DFT results

1. Mg2Hg2SeTe3 [Pmm2], Sb substituting for Te (site 2 of 2), 16.7% Sb: rSCAN (remark: doubtful: the moment doesn't fit the electron count, so bands are partly filled on this k-mesh) calculated largest E_g near the Fermi energy 0.274 eV, calculated ε(lowest unoccupied) − ε(highest occupied) 0.000 eV
2. PbSi4C5 [I-4], N substituting for C (4-fold site), 5% N: PW91 calculated largest E_g near the Fermi energy 1.954 eV, calculated ε(lowest unoccupied) − ε(highest occupied) 0.000 eV
3. Al5PAs4 [Cm, No. 8], V_As[0] (site 1 of 4), simulation box of 30 atoms: hybrid DFT (HSE06) calculated largest E_g near the Fermi energy 0.837 eV, calculated ε(lowest unoccupied) − ε(highest occupied) 0.000 eV, largest atomic spin magnetic moment 0.082 Bohr magnetons
4. Be2GeSiAs4 [I-4, No. 82]: DFT (PBE) calculated largest E_g near the Fermi energy 0.655 eV, calculated ε(lowest unoccupied) − ε(highest occupied) 0.655 eV
5. Ga4Se3S [P3m1, No. 156]: PBE0 calculated largest E_g near the Fermi energy 2.706 eV, calculated ε(lowest unoccupied) − ε(highest occupied) 2.706 eV
6. Sn2GeSi5 [Pmm2, No. 25], Si_Ge[0], simulation box of 32 atoms: revPBE calculated largest E_g near the Fermi energy 0.249 eV, calculated ε(lowest unoccupied) − ε(highest occupied) 0.249 eV
7. GeSi5N8 [Pm, No. 6], Si_i[0], simulation box of 28 atoms: PW91 calculated largest E_g near the Fermi energy 1.798 eV, calculated ε(lowest unoccupied) − ε(highest occupied) 0.827 eV
8. Hf3Ge3N8 [Imm2]: HSE06@PBE calculated largest E_g near the Fermi energy 1.813 eV, calculated ε(lowest unoccupied) − ε(highest occupied) 1.813 eV
9. GaB2N3 [Imm2], C substituting for N (3-fold site), 1 in 15: DFT (r2SCAN) calculated largest E_g near the Fermi energy 3.155 eV, calculated ε(lowest unoccupied) − ε(highest occupied) 0.000 eV
10. Sb2SSeI2 [Pmn2_1, No. 31], Si_Sb (3-fold site), sublattice concentration 1/8: PBE+D3(BJ) calculated largest E_g near the Fermi energy 0.461 eV, calculated ε(lowest unoccupied) − ε(highest occupied) 0.461 eV
11. HfSnS2Se2 [P3m1, No. 156], Te_Se (next to 3 Sn), sublattice concentration 1/8: r²SCAN+D3(BJ) calculated largest E_g near the Fermi energy 0.633 eV, calculated ε(lowest unoccupied) − ε(highest occupied) 0.633 eV
12. lead sulfide (PbS) [P6_3mc, No. 186]: HSE06@PBE calculated largest E_g near the Fermi energy 0.758 eV, calculated ε(lowest unoccupied) − ε(highest occupied) 0.758 eV; vs experiment: PbS (Fm-3m): band gap 0.41 eV (direct)
13. Ga5AlN6 [P31m, No. 157], V_N[0] (site 1 of 3), simulation box of 36 atoms: DFT (PBE) (remark: doubtful: the moment doesn't fit the electron count, so bands are partly filled on this k-mesh) calculated largest E_g near the Fermi energy 2.134 eV, calculated ε(lowest unoccupied) − ε(highest occupied) 0.000 eV
14. lead metaantimonate (PbSb2O6) [P-31m, No. 162], V_O[0], simulation box of 27 atoms: DFT (PBE) calculated largest E_g near the Fermi energy 1.303 eV, calculated ε(lowest unoccupied) − ε(highest occupied) 1.303 eV; vs experiment: PbSb2O6 (P-31m): optical gap 3.54 eV (taking the edge as indirect, at an unstated temperature, by diffuse reflectance, on a powder)
15. cubic gallium nitride: HSE06@PBE calculated largest E_g near the Fermi energy 3.028 eV, calculated ε(lowest unoccupied) − ε(highest occupied) 3.028 eV; vs experiment: band gap 3.3 eV (zincblende, extrapolated to 0 K)
16. KNaSe [Pnma, No. 62]: DFT (r2SCAN) calculated largest E_g near the Fermi energy 2.637 eV, calculated ε(lowest unoccupied) − ε(highest occupied) 2.637 eV